Calculated properties

Task: estimate the DFT-r2SCAN result for TiNb3 (P4/mmm).
Answer: 3d orbital population per Ti atom (occupied states) 2.8, centre of gravity of the occupied Ti 3d states with respect to the Fermi energy -1.25 eV, 4d orbital population per Nb atom (occupied states) 4.3 and centre of gravity of the occupied Nb 4d states with respect to the Fermi energy -1.64 eV

Task: estimate the DFT-r2SCAN result for PtAu2Zn3 (C2/c).
Answer: Fermi-level density of states 0.29 per eV per atom

Q: What does DFT-r2SCAN give for V12FePt3 (Pmmm)?
A: The V 3d PDOS at EF (states/eV/V atom) is 0.91, the Fe 3d PDOS at EF (states/eV/Fe atom) is 0.61 and the Pt 5d PDOS at EF (states/eV/Pt atom) is 0.32.

Task: estimate the r2SCAN+rVV10 result for orthorhombic RbNaCu2I4 (I222).
Answer: calculated energy band gap 2.7 eV

Task: estimate the DFT-r2SCAN result for Na5OsO4N (Cmcm).
Answer: splitting of the top two valence bands 0.00 eV

Q: What does DFT-r2SCAN give for tetragonal YZrIn6 (P4/mmm)?
A: The mean Y Bader volume is 17.0 Å³, the mean Zr Bader volume is 18.2 Å³ and the mean In Bader volume is 25.4 Å³.

Task: estimate the DFT-r2SCAN result for Sc2ZrGa (P4/mmm).
Answer: EFG tensor eigenvalue Vzz for Sc -0.92 ×10²¹ V/m², EFG asymmetry (Sc) 0.00, modulus of the scandium nuclear quadrupole coupling e²Qq/h 4.90 MHz, max. NQR freq. (Sc) 1.05 MHz, EFG tensor eigenvalue Vzz for Zr 4.19 ×10²¹ V/m² and EFG asymmetry (Zr) 0.00

Experimentally, InTe (I4/mcm) has a hole mass of 0.2 m_e (in the basal plane, ARPES) and a hole mass of 2 m_e (along c, ARPES).
Q: What does r2SCAN+rVV10 give for rhombohedral InTe (R-3m)?
A: The effective mass of holes in the a–b plane is 1.1 m0 and the hole mass parallel to the c-axis is 0.097 m0.

Q: What does DFT-r2SCAN give for orthorhombic Pt3Zn2Al (Cmmm)?
A: The Pt 5d PDOS at EF (states/eV/Pt atom) is 0.14, the Zn 3d PDOS at EF (states/eV/Zn atom) is 0.007 and the Al 3p PDOS at EF (states/eV/Al atom) is 0.22.

Q: What does r2SCAN shifted to the HSE06 gap give for tetragonal CsKNa2Li12Si4O16 (I4/m)?
A: The threshold energy for direct absorption of 1 per micrometer is 7.40 eV, the calculated excess of the optical onset over the energy gap is 0.67 eV, the threshold energy for direct absorption of 10 per micrometer is 7.90 eV, the linear absorption coefficient (direct transitions, 589 nm) is 0.00 per μm and the photovoltaic efficiency limit of a 0.5 μm film from direct optical transitions is 0.0 %.

Task: estimate the DFT-r2SCAN result for trigonal Zr2Mn (P-3m1).
Answer: maximum ρλ over the transport axes 45.3 ×10⁻¹⁶ Ω m²

Q: What does DFT-r2SCAN give for ZrPd12Sn3 (P4/mmm)?
A: The average interband dielectric loss factor ε″ over the 800–2500 nm band is 42.

Task: estimate the DFT-r2SCAN result for Ti8PdSi2Bi4 (I-42m).
Answer: average QTAIM charge of Ti 1.06 e, average QTAIM charge of Pd -0.56 e, average QTAIM charge of Si -1.76 e and average QTAIM charge of Bi -1.11 e

Q: What does DFT-r2SCAN give for monoclinic SrMg2Cu2 (C2/m)?
A: The elastic constant C44 is 29.4 GPa, the elastic constant C55 is 17.6 GPa, the elastic constant C66 is 20.9 GPa, the elastic constant C15 is -5.2 GPa, the elastic constant C25 is -0.3 GPa and the elastic constant C35 is -3.0 GPa.

Task: estimate the r2SCAN with spin–orbit coupling result for orthorhombic AgAlTeS (I2_12_12_1).
Answer: VB spin splitting 0.00 meV, valence-band spin-splitting strength αv 0.18 eV Å and CB spin splitting 0.00 meV

Q: What does DFT-r2SCAN give for hexagonal NiRhP (P-62m)?
A: The CIELAB lightness is 77, the a* is 1, the b* is 6 and the CIELAB chroma C* is 6.

Q: What does r2SCAN+rVV10 give for Cs2Cd2Te2S (C2/m)?
A: The 5p orbital population per Cs atom (occupied states) is 6.0, the DOS-weighted average of E − E_VBM over occupied Cs 5p states is -8.07 eV, the 4d orbital population per Cd atom (occupied states) is 10, the DOS-weighted average of E − E_VBM over occupied Cd 4d states is -8.09 eV, the 5s orbital population per Te atom (occupied states) is 1.9 and the DOS-weighted average of E − E_VBM over occupied Te 5s states is -10.27 eV.

Q: What does DFT-r2SCAN give for tetragonal TbZnSn2 (P4/nmm)?
A: The CIELAB lightness is 79, the a* is 0.00, the b* is -3 and the CIELAB chroma C* is 3.

Q: What does r2SCAN+rVV10 give for Ti2Te3 (P-1)?
A: The E_form is -0.9 eV atom⁻¹.

Q: What does DFT-r2SCAN give for bixbyite In2O3?
A: The 5s orbital population per In atom (occupied states) is 0.6, the DOS-weighted average of E − E_VBM over occupied In 5s states is -4.48 eV, the 5p orbital population per In atom (occupied states) is 0.7, the DOS-weighted average of E − E_VBM over occupied In 5p states is -2.67 eV, the 2p orbital population per O atom (occupied states) is 4.9 and the DOS-weighted average of E − E_VBM over occupied O 2p states is -1.90 eV.

Task: estimate the DFT-r2SCAN result for orthorhombic Ca3Rh2Ga3 (Pnma).
Answer: average QTAIM charge of Ca 1.36 e, average QTAIM charge of Rh -1.42 e and average QTAIM charge of Ga -0.42 e

Task: estimate the DFT-r2SCAN result for CsKMo3O10 (P-1).
Answer: EFG tensor eigenvalue Vzz for Cs 2.70 ×10²¹ V/m², EFG asymmetry (Cs) 0.58, modulus of the cesium nuclear quadrupole coupling e²Qq/h 0.224 MHz, max. NQR freq. (Cs) 0.046 MHz, EFG tensor eigenvalue Vzz for K 2.02 ×10²¹ V/m² and EFG asymmetry (K) 0.45

Task: estimate the DFT-r2SCAN result for cubic LiCu3MnS4 (P-43m).
Answer: absorption cross section per unit volume of a small sphere in water from 400 to 700 nm 11 μm²/μm³ and absorption cross section per unit volume of a small sphere in water from 700 to 1350 nm 16 μm²/μm³

Q: What does DFT-r2SCAN give for tetragonal CaIrPtSi2 (I-4m2)?
A: The position of the reflectivity dip is 460 nm and the minimum reflectance of the dip is 35 %.